DFT results

crystal	space group	system	theory	volume [Å³/atom]	experimental value
Zn2SeTe	P3m1, #156	-	LAK	26.9	-
Sc2InN3	P-3m1	-	DFT (LDA)	11.3	-
GaCoNa2O4	P-3m1, #164	P = 10 GPa	DFT (LDA)	8.9	-
AlB2N3	Imm2, #44	-	DFT-PBE	7.4	-
Sn2CaSrO6	Fm-3m, #225	P = 5 GPa	revTPSS	13.0	-
BaCO3	R32, #155	-	DFT-PBE	18.0	BaCO3 (Pnma): volume 15.22 Å³/atom (diffraction)
Fe2O3	R-3c, #167	-1% strain applied along the [11-20] axis	rigid-ion Morse (force field)	9.5	unstrained Fe2O3 (R-3c): volume 10.06 Å³/atom (diffraction)
Mo	-	-	AM05	15.3	volume 15.58 Å³/atom (diffraction)
monoclinic BiBaO3	C2/m, #12	biaxially strained by +1.5% in the (001) plane	SevenNet-0 (machine-learned potential)	17.5	unstrained BiBaO3 (C2/m): volume 16.42 Å³/atom (diffraction)
V2H	I41/amd	-1% biaxial strain in the (001) plane	MACE-MPA-0 (machine-learned potential)	9.7	-
VTaO5	P2_1/m, #11	-	DFT-PBEsol	12.9	VTaO5 (Pnma): volume 16.19 Å³/atom (diffraction)
SnZrSrPbO6	P4/mmm, #123	P = 5 GPa	DFT-PBEsol	13.4	-
SnIn3Cu2Au2	Pmm2, #25	-	DFT (r2SCAN)	19.6	-
hcp Ni	P6_3/mmc, #194	-	DFT (LDA)	10.1	Ni (Fm-3m): volume 10.94 Å³/atom (293 K, diffraction)
ZrPtS2Se2	P-3m1	-	rev-vdW-DF2	21.8	-
ZnMg2O3	P-3m1, #164	biaxially strained by +1% in the (0001) plane	DFT (LDA)	9.2	-
B1 BaO	-	-	DFT-PBE	21.6	-
PbGe4	I-4m2, #119	biaxially strained by +3.6% in the (001) plane	optB88-vdW	29.2	-
NbWCSi	R3m, #160	-	DFT (r2SCAN)	13.6	-
SnSiGe2	P3m1, #156	P3m1 site ordering, fraction of unlike pairs = 17%	SevenNet-0 (machine-learned potential)	25.6	-
SiAl2	P-3m1, #164	-	DFT-PBE	15.7	-
Fe2BiLaO6	R3, #146	biaxially strained by -1.5% in the (11-20) plane	PET-OMat-S+D3(BJ) (machine-learned potential)	12.2	-
rock-salt HfN	Fm-3m	-	DFT (LDA)	11.2	volume 11.53 Å³/atom (diffraction)
Na6CSe	P-6m2, #187	-	DFT-PBEsol	22.4	-